Zr3SSe5 [P3m1], at 1 GPa by M08-SO => calculated bandgap energy 3.1 eV
Al2 As2 Bi1 Ga1 [Cm] by mTASK => calculated bandgap energy 1.3 eV
CsCl-type RhGa by HSE06 => calculated bandgap energy 0.0 eV
MgZn2Cd4O7 [Imm2] by r2SCANh => calculated bandgap energy 1.3 eV
Bi1 La1 Na2 Te4 [P2/m] by DD-r2SCANH => calculated bandgap energy 2.1 eV
Cd2 Hg3 S1 Te4 [Cm], uniaxially strained by -2.4% along [010] by HSE06 => calculated bandgap energy 0.3 eV
N3 Ta2 W1 [R32] by r²SCAN => calculated bandgap energy 0.0 eV
Ba2 S1 Te3 [P1] by HISS (remark: doubtful: the gap is so narrow that the bands may be crossed or inverted) => calculated bandgap energy 0.1 eV
Ba3 La1 N4 [I4/mmm] by HSE12s+SOC => calculated bandgap energy 0.0 eV
Co2 Cu1 Ni1 Pt2 [I4/mmm] by HSE06 => calculated bandgap energy 0.0 eV
Ga4 In1 P3 Sb2 [R3m] by r2SCAN50 => calculated bandgap energy 2.4 eV
GeP [I4mm], on the lattice of SnP by HSE06 => calculated bandgap energy 0.0 eV [observed: unstrained GeP (C2/m): band gap = 0.9 eV]